Computed values

[WC] TlLaS2 [R-3m, No. 166]: theoretical E_gap = 1.96 eV
[vdW-DF3-opt1] ZnRu2W [Fm-3m, No. 225]: theoretical E_gap = 0.00 eV
[HSE06 hybrid DFT] Ca2CdPBi [Cmc21, No. 36]: theoretical E_gap = 0.79 eV
[Hartree-Fock] Hg2Cd2Se3S [Pm, No. 6]: theoretical E_gap = 6.68 eV
[DFT-LDA] TaNa2CsTeSe3 [Cm, No. 8]: theoretical E_gap = 1.64 eV
[optPBE-vdW] CoHf2Ge2 [C2/m, No. 12], under 15 GPa pressure: theoretical E_gap = 0.00 eV
[HISS] Bi3Ba6N2 [I4/mmm, No. 139], uniaxial strain ε = -2% along [110] (remark: doubtful: it relaxed to a cell whose proportions differ from the given one's by over 8%): theoretical E_gap = 0.00 eV
[AM05] AlAgS2 [Pna21, No. 33], uniaxial strain ε = +3% along [001]: theoretical E_gap = 1.97 eV; vs experimental value: unstrained AlAgS2 (chalcopyrite, I-42d): band gap 3.13 eV
[HSE06 hybrid DFT] POF [P41212, No. 92]: theoretical E_gap = 3.72 eV
[HSE06 hybrid DFT] Sn6Al2PN [C2/m]: theoretical E_gap = 0.00 eV
[HSEsol] SnIn3Cu12 [P4/mmm, No. 123]: theoretical E_gap = 0.00 eV
[HSE06+D3] orthorhombic SiS2: theoretical E_gap = 4.05 eV
[MS2] AlAuNi2 [F-43m, No. 216]: theoretical E_gap = 0.00 eV
[HSE06 hybrid DFT] PtLaSbO6 [P-31c, No. 163]: theoretical E_gap = 4.24 eV
[DFT (PBEsol)] PbRb2Ge2Te4 [C2/m, No. 12]: theoretical E_gap = 0.64 eV
[r2SCAN+D3(BJ)] α-ruthenocene (C10H10Ru), +4.5% shear deformation between [100] and [001]: theoretical E_gap = 3.76 eV
[DFT (PBEsol)] TiAl2MnO6 [R3, No. 146] (remark: not the ground state): theoretical E_gap = 1.02 eV
[BEEF-vdW] CaTeSe2 [P4mm, No. 99]: theoretical E_gap = 0.00 eV
[HISS] SnSe [R-3m, No. 166]: theoretical E_gap = 0.33 eV; vs experimental value: SnSe (orthorhombic (GeS-type, Pnma)): band gap 0.99 eV (single crystal, 20 K, x-polarised optical absorption)
[HSE06 hybrid DFT] NiHf3P [Cmcm, No. 63]: theoretical E_gap = 0.00 eV
[DFT (PBEsol)] Sn2CuZnO6 [R3, No. 146]: theoretical E_gap = 0.00 eV
[HSE06 hybrid DFT] Hf4Ba5O13 [I4/mmm, No. 139], uniaxial strain ε = +1% along [001]: theoretical E_gap = 5.16 eV
[HSE06 hybrid DFT] HgZnCuBS4 [I-4, No. 82]: theoretical E_gap = 1.93 eV
[DFT (PBEsol)] FeCs2BrF6 [I4/mmm, No. 139], (101)-layered antiferromagnetic order: theoretical E_gap = 0.75 eV
[HSE06+D3] Bi2S2ICl [P3m1, No. 156], with the lattice vectors of Bi2Se2ICl: theoretical E_gap = 1.53 eV
[HSE06 hybrid DFT] SnZnS3 [R-3, No. 148]: theoretical E_gap = 2.31 eV
[DD-RSH-CAM] SnTi2Ca2O8 [C2/m, No. 12], uniaxial strain ε = +3% along [001]: theoretical E_gap = 6.38 eV
[HSE06 hybrid DFT] CuAgNa2Te2 [P-6m2, No. 187]: theoretical E_gap = 1.15 eV
[r2SCAN meta-GGA] GeSnO2I2 [P4mm], on the lattice of GeSnO2Br2: theoretical E_gap = 0.00 eV
[LAK] Ga2Au3PdCa2 [P3m1, No. 156]: theoretical E_gap = 0.00 eV
[PBEsol+U] hexagonal close-packed La: theoretical E_gap = 0.00 eV; vs experimental value: La (fcc, Fm-3m): band gap 0 eV (a metal, no gap)
[r2SCAN0] RbCdCl2Br [P4/mmm], -1% uniaxial strain along [001]: theoretical E_gap = 3.83 eV